compound, symmetry, functional, remark, result, experiment
K2TlSc3F12, R-3m, HSE, -, calculated min. direct gap 6.52 eV; calculated band gap with SOC 6.27 eV; calculated lowest direct bandgap including spin-orbit interaction 6.30 eV, -
tetragonal Hf2RuPdBi2, #122, HSE, -, calculated min. direct gap 0.55 eV; calculated band gap with SOC 0.57 eV; calculated lowest direct bandgap including spin-orbit interaction 0.57 eV, -
vivianite-type Mg3(PO4)2·8H2O, -, HSE, -, calculated min. direct gap 7.08 eV; calculated band gap with SOC 7.08 eV, -
luzonite-type In0.25Ga0.75N, -, HSE, -, calculated min. direct gap 2.14 eV; calculated band gap with SOC 2.13 eV, "In0.25Ga0.75N (alloy, P63mc): band gap = 2.55 eV (film, 105 nm, 295 K, optical transmission)"
hexagonal SrGa2P2, #194, r²SCAN, -, calculated min. direct gap 0.88 eV, -
monoclinic K2HoYTe4, #10, HSE, 4f levels left out, calculated min. direct gap 1.94 eV; calculated band gap with SOC 1.64 eV; calculated lowest direct bandgap including spin-orbit interaction 1.64 eV, -
tetragonal barium zirconium oxide (BaZrO3), #140, GW (G0W0@r2SCAN), -, calculated min. direct gap 5.20 eV; VBM quasiparticle weight Z 0.76; Z_CBM 0.82; calculated band gap with SOC 5.17 eV; calculated lowest direct bandgap including spin-orbit interaction 5.17 eV, "BaZrO3 (cubic perovskite, Pm-3m): smallest direct gap = 5.3 eV (Γ-Γ), band gap = 5.3 eV"
monoclinic NaTlCuBr3, #11, r2SCAN+rVV10, -, calculated min. direct gap 2.26 eV; calculated band gap with SOC 2.15 eV, -